Computed values

Within r2SCAN meta-GGA, europium(III) tungstate (No. 15) is found to have a formation energy from the elements of -2.65 eV per atom.
LuFe₂O₄ (No. 166) was studied in DFT-LDA (remark: in its own antiferromagnetic order), where its magnetization M equals 0.00 μB/atom. Experiment gives LuFe2O4 (R-3m) a saturation moment per atom of 0.4143 μB (charge-ordered layered rhombohedral-derived, magnetisation).